1. TaNi2Al [Fm-3m, no. 225], +1% equibiaxial strain in (001), other strain components zero: EAM (force field) lowest optical-branch frequency at the BZ center (negative for an imaginary mode) 172.6 cm-1
2. SnGeSTe [Pm], +0.5% biaxial strain in the (100) plane: rev-vdW-DF2 volume 29 Å³ per atom
3. Cd5ZnS4Se2 [Pmm2, no. 25]: r2SCAN (remark: without LO-TO splitting) highest-frequency Γ mode without LO–TO splitting 294 cm-1
4. WVO4 [Imm2, no. 44]: PBEsol mean density of states in a window of roughly ±0.2 eV centred on EF 0.417 states/eV per atom, DOS spin polarization near EF -23.18 %, Hill shear modulus 25.09 GPa, Hill Young's modulus EH 70.24 GPa, maximum site-projected spin moment 1.301 μB, isotropic Poisson ratio (VRH) 0.400
5. D022-MgAl3: HISS volume 18 Å³ per atom
6. SrAgGe3 [Fmm2, no. 42]: PBEsol mean density of states in a window of roughly ±0.4 eV centred on EF 0.282 states/eV per atom
7. ordered PbS0.8Se0.2 [I4/mmm, no. 139]: HISS computed min. direct gap 0.921 eV
8. fluorite-type LuH2 [Fm-3m], +4.5% shear strain between [001] and [110]: PET-OMat-S (machine-learned potential) (remark: without LO-TO splitting) highest-frequency Γ mode without LO–TO splitting 1206 cm-1 [experiment: unstrained LuH2 (Fm-3m): highest zone-centre phonon 1200 cm⁻¹ (powder, Raman spectroscopy)]
9. Bi2S2Se [Immm]: PBEsol hole effective mass (harmonic mean over directions) 0.222 m₀, Hill shear modulus 13.02 GPa, Hill Young's modulus EH 35.25 GPa, isotropic Poisson ratio (VRH) 0.354, longitudinal sound speed in the polycrystalline material 3.015 km/s
10. Ba2LuPO6 [Fm-3m], -0.8% biaxial strain in the (001) plane: optPBE-vdW volume 13 Å³ per atom
11. LaGa3Al [I4mm, no. 107]: PBEsol mean density of states in a window of roughly ±0.2 eV centred on EF 0.377 states/eV per atom
12. KScS2 [R-3m, no. 166]: HSE06 computed bandgap energy 2.8 eV
13. n = 3 Ruddlesden–Popper Sr4Ti3O10, biaxially strained by -0.8% in the (110) plane: PBEsol lowest optical-branch frequency at the BZ center (negative for an imaginary mode) 43.96 cm-1, average high-frequency dielectric constant 5.655, directionally averaged long-wavelength refractive index 2.378 [experiment: unstrained Sr4Ti3O10 (I4/mmm): electronic permittivity 4.7 (powder, infrared reflectivity fit)]
14. ZrPtSn [F-43m, no. 216]: BEEF-vdW lowest optical-branch frequency at the BZ center (negative for an imaginary mode) 158.3 cm-1
15. SbN9 [R-3]: GW (G0W0@PBEsol) computed min. direct gap 4.524 eV
16. KBr2Cl [R-3m, no. 166]: PBEsol average high-frequency dielectric constant 3.074, directionally averaged long-wavelength refractive index 1.753, birefringence n∥ − n⊥ relative to the optic axis 0.807